Task: estimate the HSE result for Br<sub>2</sub>Cl<sub>4</sub>Zr<sub>3</sub> (#156).
Answer: theoretical energy band gap 1.02 eV

Q: What does HSE give for argyrodite Cu<sub>8</sub>Se<sub>6</sub>Si (#31)?
A: The theoretical energy band gap is 1.29 eV.
When Cu8Se6Si (phase matching PDF 00-039-1200, Pmn21) is measured, the band gap is 1.33 eV (film, photoluminescence).